{"formula": "tetragonal Sc5AuAl4 intermetallic", "sg": "P4/mmm, #123", "case": "neutral v(Sc) center (site 3 of 3), supercell size: 40 atoms, reference: pure elements", "xc": "MACE-MPA-0 (machine-learned potential)", "defect formation energy [eV]": 1.7}
{"formula": "Ta2Si", "sg": "Pnma", "case": "(100) surface, 13.4 Å film", "xc": "DFT-HSE06", "work function [eV]": 3.7}
{"formula": "hexagonal YAgAl intermetallic", "sg": "P-62m, #189", "xc": "PET-MAD-S 1.6 (machine-learned potential)", "lowest optical phonon at the zone centre (negative if imaginary) [cm⁻¹]": 90.00}
{"formula": "ZrTiVN3", "sg": "P3m1", "case": "Hf substituting for Zr, 1 in 4", "xc": "DFT-r2SCAN", "remark": "doubtful: the cells may differ in a second way, such as a distortion that only some of them made, so their differences needn't come from the stated change", "substitution energy [eV]": -0.2}
{"formula": "tetragonal ordered AmAs0.5P0.5", "sg": "P4/mmm, #123", "xc": "rVV10", "net moment [μB/atom]": 3.0}
{"formula": "CuIn", "sg": "I4/m", "case": "(100) surface, 4.7 Å film", "xc": "DFT-r2SCAN", "mean distance to the nearest neighbour [Å]": 2.565, "distance between the film's outermost nuclei [Å]": 3.034, "shortest distance between two atoms [Å]": 2.421}
{"formula": "orthorhombic strontium hafnate", "sg": "Cmcm, #63", "case": "Er(Sr) center (8-fold site), 1 out of 8", "xc": "MACE-MPA-0+D3(BJ) (machine-learned potential)", "remark": "doubtful: the cell's symmetry or starting geometry may have kept it from a lower structure", "substitution energy [eV]": 0.2}
{"formula": "tetragonal IrAu8 intermetallic", "sg": "I4/mmm, #139", "case": "Cu(Au) center (next to 11 Au and 1 Ir), Cu doping level: 6.25%", "xc": "DFT-r2SCAN", "density of states within about 0.4 eV of the Fermi level [states/eV per atom]": 0.514}
{"formula": "monoclinic calcium manganese chloride (CaMnCl4)", "sg": "P2/m, #10", "xc": "DFT (LDA)", "remark": "doubtful: it includes the strain energy of another functional's geometry", "energy of formation [eV/atom]": -1.9}
{"formula": "YCo4Ni8", "sg": "C2/m", "case": "neutral Co vacancy, 26-atom cell", "xc": "HISS", "density of states within about 0.4 eV of the Fermi level [states/eV per atom]": 0.231, "spin polarisation near the Fermi level [%]": -0.53, "net spin moment of the cell [μB]": 25.55, "largest spin moment on one atom [μB]": 2.214}
{"formula": "Ruddlesden-Popper barium orthostannate", "sg": "I4/mmm, #139", "measured": "volume = 16.17 Å³/atom (diffraction)", "xc": "DFT-r2SCAN", "volume [Å³/atom]": 16}
{"formula": "rhombohedral indium monosulfide", "sg": "R-3m, #166", "measured": "InS (orthorhombic, Pnnm): band gap = 1.9 eV", "xc": "GW (G0W0@r2SCAN)", "computed band gap [eV]": 1.9}
{"formula": "monoclinic Ta5W5Mo2 intermetallic", "sg": "C2/m, #12", "xc": "rev-vdW-DF2", "density of states within about 0.4 eV of the Fermi level [states/eV per atom]": 0.579}
{"formula": "rhombohedral AlBiO3", "sg": "R3c, #161", "case": "In(Al) center, 1 out of 8", "xc": "evGW0@r2SCAN", "computed widest gap near the Fermi level [eV]": 3.998, "computed gap between filled and empty levels [eV]": 3.998}
{"formula": "trigonal IrBaGeO6 (11-20)", "sg": "P312, #149", "case": "thickness t = 10.2 Å", "xc": "MACE-MPA-0 (machine-learned potential)", "remark": "not the ground state", "surface energy [J/m2]": 0.7}
{"formula": "hexagonal InNi3", "case": "Ta(In) center, 1 out of 6", "xc": "DFT-HSE06", "remark": "doubtful", "net spin moment of the cell [μB]": 8.138}
{"formula": "chalcopyrite CuGaTe2", "sg": "I-42d", "case": "Zn substituting for Ga, 1 in 8", "measured": "undoped CuGaTe2 (chalcopyrite, I-42d): band gap = 1.24 eV (direct)", "xc": "SOGGA11", "computed widest gap near the Fermi level [eV]": 0.715, "computed gap between filled and empty levels [eV]": 0.000}
{"formula": "monoclinic titanium nickel silicide (TiNiSi4)", "sg": "C2/m, #12", "case": "neutral Ni(Si) center (next to 1 Ni, 3 Si and 3 Ti), 36-atom supercell", "xc": "BEEF-vdW", "density of states within about 0.4 eV of the Fermi level [states/eV per atom]": 0.389}
{"formula": "tetragonal SrLa3Au4 intermetallic", "sg": "P4/mmm, #123", "case": "neutral Sr(La) center (site 3 of 3), 32-atom supercell", "xc": "r2SCAN-L", "density of states within about 0.4 eV of the Fermi level [states/eV per atom]": 0.793}
{"formula": "orthorhombic Ga3NAsSb (010)", "sg": "Imm2, #44", "case": "thickness t = 9.8 Å", "xc": "DFT-r2SCAN", "surface energy [J/m2]": 0.3}
{"formula": "orthorhombic Y3Ir2Pd intermetallic", "sg": "Cmmm, #65", "xc": "DFT-PBEsol", "energy of formation [eV/atom]": -0.8}
{"formula": "hexagonal Mo2Ir3Rh3 intermetallic", "sg": "P-6m2, #187", "case": "neutral N(i) center, 24-atom supercell", "xc": "r2SCAN+rVV10+SOC", "density of states within about 0.4 eV of the Fermi level [states/eV per atom]": 0.742}
{"formula": "monoclinic LaRh3 intermetallic", "sg": "C2/m, #12", "xc": "DFT-PBEsol", "density of states within about 0.4 eV of the Fermi level [states/eV per atom]": 0.998}
{"formula": "tetragonal titanium platinum oxide (TiPtO4)", "sg": "I41md, #109", "case": "(110) surface plane, thickness t = 13.8 Å", "xc": "DFT-PBEsol", "electron affinity [eV]": 6.5}
{"formula": "monoclinic WCr2S2Se4", "sg": "Cm, #8", "xc": "PBEsol+DMFT", "largest lasting moment of a d shell in the paramagnet [μB]": 0.140, "largest instantaneous moment of a d shell [μB]": 2.088}
{"formula": "rhombohedral strontium gold silicide (SrAu6Si)", "sg": "R-3m, #166", "xc": "MACE-MPA-0 (machine-learned potential)", "lowest optical phonon at the zone centre (negative if imaginary) [cm⁻¹]": 33.71}
{"formula": "hexagonal VMoS3Te", "sg": "P-6m2, #187", "case": "neutral S(Te) center, supercell size: 36 atoms, reference: pure elements", "xc": "DFT (LDA)", "remark": "doubtful: it includes the strain energy of another functional's geometry", "defect formation energy [eV]": -1.7}
{"formula": "U2O2Te", "sg": "I4/mmm", "xc": "HSE12s", "largest spin moment on one atom [μB]": 2.060}
{"formula": "Ca2Cu4Ga3Si", "sg": "P-4m2", "case": "Au substituting for Cu (site 1 of 3), 12.5% Au", "xc": "DFT-r2SCAN", "density of states within about 0.4 eV of the Fermi level [states/eV per atom]": 0.379}
{"formula": "Cu8Sn", "sg": "I4/mmm", "case": "(100) surface, 7.8 Å film", "xc": "DFT (LDA)", "work function [eV]": 4.9}
{"formula": "ScBiSb2Se6", "sg": "Cm", "case": "sheet, 1 layer", "xc": "HSE06+D3", "computed band gap [eV]": 1.4}
{"formula": "monoclinic Au6In2Sn intermetallic", "sg": "C2/m, #12", "case": "neutral In(Au) center (next to 5 Au, 4 In and 1 Sn), supercell size: 27 atoms, reference: pure elements", "xc": "BEEF-vdW", "remark": "doubtful: it includes the strain energy of another functional's geometry", "defect formation energy [eV]": 0.5}